Q: What does r²SCAN give for PtTmSi (#62)?
A: The reflectance (λ = 450 nm) is 39 %, the reflectance (λ = 550 nm) is 44 %, the reflectance (λ = 633 nm) is 43 % and the reflectance (λ = 650 nm) is 43 %.

Task: estimate the r²SCAN result for La3Ni4 (Cmcm).
Answer: formation energy -0.3 eV atom⁻¹

Q: What does r²SCAN give for BaCeO₃ (barium cerate) (#74)?
A: The principal EFG component Vzz at the Ba site is -8.09 ×10²¹ V/m², the ηQ(Ba) is 0.63, the magnitude of CQ(Ba) is 46.2 MHz, the highest nuclear quadrupole resonance frequency of barium is 24.6 MHz, the principal EFG component Vzz at the Ce site is -5.00 ×10²¹ V/m² and the ηQ(Ce) is 0.64.

Q: What does r2SCAN+rVV10 give for C₆H₁₁NO₃S (#5)?
A: The volume is 9 Å³ per atom.
Experimentally, it has a volume of 9.61 Å³/atom (98 K, diffraction).